First-principles data

[r2SCAN meta-GGA] Tl2HfO3 (P21/m): net magnetic moment = 0.0 μB per atom
[r2SCAN meta-GGA] 3R β-CuSCN: volume = 17 Å³ per atom [expt.: CuSCN (Pbca): volume = 16.53 Å³/atom (diffraction)]
[r2SCAN meta-GGA] half-Heusler ScPdSb: net magnetic moment = 0.0 μB per atom
[r²SCAN+rVV10] BeHfTe (Cmcm): density = 8.72 g/cm³, energy above competing phases = -39 meV/atom, cohesive energy = 5.02 eV/atom, states at Fermi level = 0.21 per eV per atom